Calculated properties

rVV10 predicts that I substituting for S (site 3 of 5) in Hf3ZrS5Se3 (Pm) (1 in 10) has a calculated maximum bandgap in the neighbourhood of the Fermi energy of 0.406 eV and a calculated energy separation between the highest filled and lowest empty states of 0.000 eV.
DFT (PBE) gives a C substitutional on N (3-fold site) in Al2InN3 (Cmc21, no. 36) (5.56% C) a calculated maximum bandgap in the neighbourhood of the Fermi energy of 1.327 eV and a calculated energy separation between the highest filled and lowest empty states of 0.046 eV.
optB88-vdW predicts that a neutral native Te interstitial in ordered Zn0.5Cd0.5Te (I-42d, no. 122) (32-atom cell) has a calculated maximum bandgap in the neighbourhood of the Fermi energy of 0.885 eV and a calculated energy separation between the highest filled and lowest empty states of 0.885 eV.
r2SCAN meta-GGA predicts that a N substitutional on O (next to 2 Co and 1 Ga) in CoGaNa2O4 (C2/m, no. 12) (1 in 16) (remark: doubtful) has a calculated maximum bandgap in the neighbourhood of the Fermi energy of 0.668 eV.
DFT-LDA predicts that a Sn substitutional on Al (site 1 of 3) in ordered Ga0.25Al0.75P (Pmn21, no. 31) (16.7% Sn) has a calculated maximum bandgap in the neighbourhood of the Fermi energy of 0.974 eV and a calculated energy separation between the highest filled and lowest empty states of 0.000 eV.
DFT (PBEsol) predicts that a vanadium substitutional on Ti in cubic strontium titanium trioxide (25% V) (remark: doubtful: the moment doesn't fit the electron count, so bands are partly filled on this k-mesh) has a calculated maximum bandgap in the neighbourhood of the Fermi energy of 1.312 eV and a calculated energy separation between the highest filled and lowest empty states of 0.000 eV. In the lab, undoped SrTiO3 (Pm-3m) shows a band gap of 3.2 eV (powder, photoelectrochemical photocurrent spectrum).
r2SCANh predicts that LiNSr (P42/mmc, no. 131) has a calculated maximum bandgap in the neighbourhood of the Fermi energy of 1.177 eV and a calculated energy separation between the highest filled and lowest empty states of 1.177 eV.
DFT (PBEsol) predicts that an As substitutional on Se in O3SeSn2 (R-3m, no. 166) (1 in 4) has a calculated maximum bandgap in the neighbourhood of the Fermi energy of 0.948 eV and a calculated energy separation between the highest filled and lowest empty states of 0.000 eV.
HSE03 gives α-Si3N4 (P31c) a calculated maximum bandgap in the neighbourhood of the Fermi energy of 5.887 eV and a calculated energy separation between the highest filled and lowest empty states of 5.887 eV. Experimentally, it has an optical gap of 5.6 eV (powder, diffuse reflectance edge).
HSE06 hybrid DFT predicts that ordered PbS0.5Se0.5 (R-3m, no. 166) has a calculated maximum bandgap in the neighbourhood of the Fermi energy of 0.767 eV and a calculated energy separation between the highest filled and lowest empty states of 0.767 eV. Experiment gives PbS0.5Se0.5 (alloy, Fm-3m) a band gap of 0.33 eV (300 K).
optB88-vdW predicts that a neutral Li interstitial defect in STeW (P-3m1, no. 164) (under -2.25% of biaxial strain in the (0001) plane (on the ordered crystal's own axes), 24-atom cell) has a calculated maximum bandgap in the neighbourhood of the Fermi energy of 0.758 eV and a calculated energy separation between the highest filled and lowest empty states of 0.000 eV.
B3LYP predicts that WMoP2Cl2 (P3m1) has a calculated maximum bandgap in the neighbourhood of the Fermi energy of 1.541 eV and a calculated energy separation between the highest filled and lowest empty states of 1.541 eV.
PBE+D3 gives an O substitutional on N (site 3 of 4) in α-trigermanium tetranitride (1 in 16) a calculated maximum bandgap in the neighbourhood of the Fermi energy of 1.725 eV and a calculated energy separation between the highest filled and lowest empty states of 0.000 eV.
PBE0@PBE gives a neutral Ge antisite on the Sn site in ordered Sn0.5Ge0.5O2 (Cmmm, no. 65) (24-atom cell) a calculated maximum bandgap in the neighbourhood of the Fermi energy of 3.199 eV and a calculated energy separation between the highest filled and lowest empty states of 3.199 eV.
DFT (PBEsol) predicts that a Cd substitutional on In in ordered In0.5Al0.5Sb (P-4m2, no. 115) (under -2.25% of biaxial strain in the (001) plane, 12.5% Cd) has a calculated maximum bandgap in the neighbourhood of the Fermi energy of 0.433 eV and a calculated energy separation between the highest filled and lowest empty states of 0.000 eV.
r2SCAN+D3(BJ) predicts that In substituting for Sn (site 2 of 3) in SnWO5 (Cm) (1 in 6) has a calculated maximum bandgap in the neighbourhood of the Fermi energy of 1.627 eV and a calculated energy separation between the highest filled and lowest empty states of 0.504 eV.